DFT results

r²SCAN+SOC run on V2GeN (P63/mmc) finished: theoretical band gap = 0.0 eV [experiment: band gap = 0 eV (metallic, no gap)]